crystal & symmetry & case & method & remark & result & observed \\
\hline
orthorhombic cesium lithium hafnium selenide (Cs2Li2HfSe4) & #21 & - & DFT-r2SCAN & - & conduction-band effective mass 0.97 m_e & - \\
hexagonal V2W3C2N3 & #187 & - & MACE-MPA-0 (machine-learned potential) & - & mean atomic volume 9.6 Å³/atom & - \\
tetragonal FePtNi intermetallic & #107 & +0.8% isotropic strain within the (110) plane & PET-OMat-S (machine-learned potential) & - & lowest zone-centre optic mode frequency (negative when imaginary) 118.9 cm-1 & - \\
Cu2Ga2Se3Te & C2 & - & DFT-HSE06 & without LO-TO splitting & ω_max(Γ) 242 cm-1 & - \\
orthorhombic Ti2Nb intermetallic & #63 & - & MACE-MPA-0 (machine-learned potential) & - & mean atomic volume 17.5 Å³/atom & - \\
rhombohedral Ca2NCl & #166 & - & DFT-PBEsol & without LO-TO splitting & ω_max(Γ) 431 cm-1 & - \\
zircon-type ScVO4 & - & - & MACE-MPA-0 (machine-learned potential) & - & mean atomic volume 12.3 Å³/atom & volume 11.79 Å³/atom (296 K, diffraction) \\
SrAg6F8 & R-3 & - & DFT-r2SCAN & doubtful: it relaxed to a cell whose proportions differ from the given one's by over 8% & elastic tensor component C13 59.39 GPa; elastic tensor component C33 61.51 GPa; elastic tensor component C44 17.35 GPa; ν (Hill average) 0.448; isotropic aggregate V_P 3.344 km/s; aggregate shear-wave velocity V_S 1.025 km/s & - \\